First-principles data

Within an estimate of Eu²⁺'s light (r²SCAN+U ΔSCF and a learned potential's force constants), gamma-Ca2SiO4 (Pnma) is found to have an estimated Stokes shift of divalent europium luminescence of 0.52 eV and an estimated FWHM of the Eu²⁺ emission band at room temperature of 305 meV.
Li2CaO2 (#164) was studied in an estimate of Eu²⁺'s light (r²SCAN+U ΔSCF and a learned potential's force constants), where its estimated Stokes shift of divalent europium luminescence equals 0.25 eV and its estimated FWHM of the Eu²⁺ emission band at room temperature equals 217 meV.